Calculated properties

Calculations on cubic As1 Li3(111) surface (#221) (film thickness 6.8 Å) with GGA-PBEsol yield a mean nearest-neighbor separation of 2.674 angstrom, a distance between the top and bottom atomic planes of the slab of 4.412 angstrom and a minimum nearest-neighbour distance of 2.666 angstrom. Calculations on 3C-SiC(110) surface (#216) (13.9 Å thick hydrogen-passivated film) with PET-MAD-S 1.6 (machine-learned potential) yield a surface energy referenced to the bulk and molecular H2 of 0.069 J/m2. Experiment gives TiSi2 (Fddd) a work function of 4 eV (approximate mid-value of reported values). Calculations on C54 TiSi2(100) surface (film thickness 4.8 Å) with GGA-PBE yield a workfunction of 3.90 eV. Experimentally, SiO2 (P41212) has a volume of 14.11 Å³/atom (10 K, diffraction). Calculations on α-cristobalite SiO2 (P41212) with PET-MAD-S 1.6 (machine-learned potential) yield an average volume per atom of 14.4 Å³/atom. With GGA-PBE, we obtain for orthorhombic ordered W0.25Mo0.75C (#25) an a-axis lattice constant of 2.828 angstrom, a unit cell dimension b of 5.831 angstrom and a unit-cell parameter c of 5.049 angstrom. Calculations on a sheet of MoSeTe (P21/m) (1 layer) with DFT-LDA (remark: doubtful: it includes the strain energy of another functional's geometry) yield a ΔEf of -0.44 eV atom⁻¹. Calculations on trigonal ordered Sn0.25Si0.75(11-20) surface (#156) (6.1 Å thick hydrogen-passivated film) with DFT-LDA yield a computed lowest direct band-gap energy E_dir of 2.333 eV. With r²SCAN, we obtain for monoclinic Ge2 Ir1 Ni1(010) surface (#11) (film thickness 7.2 Å) (remark: doubtful: it includes the strain energy of another functional's geometry) a surface energy of 1.71 J/m2. With GGA-PBEsol, we obtain for cubic F6 O4 Pb1 Zr3 (#225) an a-axis lattice constant of 10.90 angstrom. Calculations on a Ti-on-Zr substitution (6-fold site) in hexagonal N2 W1 Zr1 (#174) (11.1% Ti doping) with r²SCAN yield an electronic DOS in a window of about ±0.4 eV centered on the Fermi energy of 0.151 states/eV per atom. With DFT-LDA, we obtain for monoclinic Ge8 S4 Se3 Te1 (#8) (remark: doubtful: it includes the strain energy of another functional's geometry) an excess enthalpy over a mechanical mixture of Pmc21 Ge2SSe and Pmc21 Ge2STe of 6.638 meV per atom. Calculations on a neutral vacant Cd site in rhombohedral Be3 Cd1 S2 Te2 (#160) (32-atom supercell) with r²SCAN+D3(BJ) (remark: doubtful) yield a net magnetic moment of the simulation cell (spin only) of 0.001 μB. Calculations on trigonal Au3 Ba1 Ga2 (#164) with GGA-PBEsol yield an electronic DOS in a window of about ±0.4 eV centered on the Fermi energy of 0.417 states/eV per atom. Calculations on a (11-20) film of InGaNAs (about 7 Å thick (on the ordered crystal's own axes), with P for the outermost As) with GGA-PBE yield an E_vac − E_CBM of 4.49 eV. Calculations on tellurite (TeO2) with PBEsol+D3(BJ) yield an average electron effective mass of 0.47 mₑ. Calculations on Pb substituting for Nb (next to 3 C and 3 N) in TaNb2CN2 (P3m1) (1 in 8) with rev-vdW-DF2 yield an electronic DOS in a window of about ±0.4 eV centered on the Fermi energy of 0.376 states/eV per atom.